Computed values

MoWSe4 (#187), +2.4% (0001) biaxial strain, out-of-plane dimension fixed | rev-vdW-DF2 | electron effective mass m*: 0.75 m_0
MnPO3 (C2/m) | rev-vdW-DF2 | calculated smallest direct gap: 2.182 eV
ScCsCl4 (#137), +1% (001) biaxial strain | rev-vdW-DF2 (remark: doubtful) | electron effective mass m*: 3.85 m_0
SnSi2O6 (#21) | DFT-PBEsol | unit cell dimension a: 5.217 angstrom | unit-cell edge length b: 9.551 angstrom | c: 5.875 angstrom | mass density: 3.073 g/cm^3 | ⟨d_NN⟩: 1.654 angstrom
Te (Pm-3m), +1.5% shear strain between [110] and [001] | DFT-PBEsol | strain-induced change in total energy: 0.006 meV atom⁻¹ | shearing stress: 0.053 GPa
Fe5W3 (Im-3m) | PET-OMat-S (machine-learned potential) | atomic volume: 13.0 Å^3/atom
ReMoSe4, freestanding sheet, with the lattice vectors of MoReS4 | DFT-PBE | density of states N(E) averaged over approximately E_F ± 0.2 eV: 0.388 states/eV per atom
Ca3CS (#221) | PBEsol+D3(BJ) | minimum optical phonon frequency ω_min at the Γ point (imaginary modes negative): -103.6 1/cm
SnCuO2 (#99) | rev-vdW-DF2 | atomic volume: 15.5 Å^3/atom
Nb2O5 (Pmmn) | DFT (LDA) | formation energy: -3.04 eV per atom; vs observed: Nb2O5 (phase not stated): formation enthalpy -462.96 kcal/mol (298 K)
NiCoFeTi (#25), with the lattice vectors of MnFeCoNi | vdW-DF-cx | calculated band gap E_g: 0.00 eV
rock-salt CdS (Fm-3m), +4.5% biaxial strain in the (001) plane | DFT-PBEsol | strain-induced change in total energy: 30.88 meV atom⁻¹ | avg. in-plane stress (+ = tension): 5.155 GPa
Sr3B2Mn3O12 (P-62m) | PBE+U | net magnetization: 0.45 μB/atom
In3Pb (Cmmm) | DFT-PBEsol | density of states N(E) averaged over approximately E_F ± 0.2 eV: 0.424 states/eV per atom | mean Fermi velocity ⟨v_F⟩: 11.12 10⁵ m/s | isotropic shear modulus μ (Hill approximation): 6.41 GPa | E_Hill: 18.35 GPa | Voigt-Reuss-Hill Poisson ratio ν_VRH: 0.432 | aggregate compressional wave velocity V_P: 2.506 km s⁻¹
TiZrSr2O6 (#99) | MACE-MPA-0+D3(BJ) (machine-learned potential) | atomic volume: 13.4 Å^3/atom
gray tin (Sn) | DFT-PBEsol | density of states N(E) averaged over approximately E_F ± 0.2 eV: 0.098 states/eV per atom
CsI (#225), -3% (001) biaxial strain | DFT-PBEsol | minimum optical phonon frequency ω_min at the Γ point (imaginary modes negative): 55.27 1/cm
Co2HfSi2 (I4/mmm), +1.6% biaxial strain in the (001) plane | DFT-PBE | density of states N(E) averaged over approximately E_F ± 0.2 eV: 0.614 states/eV per atom | strain-induced change in total energy: 6.865 meV atom⁻¹ | avg. in-plane stress (+ = tension): 4.666 GPa
CrF2 (#14), -1.2% (100) biaxial strain | r2SCAN+rVV10 | atomic volume: 12.7 Å^3/atom; vs observed: unstrained CrF2 (P21/c): volume 12.96 Å³/atom (diffraction)
Al3CuAg (#156) | EAM (force field) | second-order elastic constant C11: 54.82 GPa | second-order elastic constant C12: 94.20 GPa | second-order elastic constant C13: 60.50 GPa | second-order elastic constant C33: 120.9 GPa | second-order elastic constant C44: 5.35 GPa
ZnCdMgO3 (#156), +2% (11-20) biaxial strain | DFT-PBEsol | reciprocal of the direction-averaged inverse hole effective mass: 1.068 m_0 | strain-induced change in total energy: 6.853 meV atom⁻¹ | avg. in-plane stress (+ = tension): 5.260 GPa
Ge2SbAlTe5 (P3m1) | rVV10 | formation energy: -0.15 eV per atom
Ti2ScLuO7 (#15) | DFT-PBE (remark: doubtful: it includes the strain energy of another functional's geometry) | formation energy: -3.31 eV per atom
cotunnite-type TiO2 | DFT-r2SCAN | mass density: 5.183 g/cm^3 | ⟨d_NN⟩: 2.008 angstrom | unit cell dimension a: 5.183 angstrom | unit-cell edge length b: 3.158 angstrom | c: 6.253 angstrom | average distance from the Ti site to its 7 nearest neighbors: 2.052 angstrom; vs observed: TiO2 (phase not stated): density 4.25 g/cm³ (theoretical density)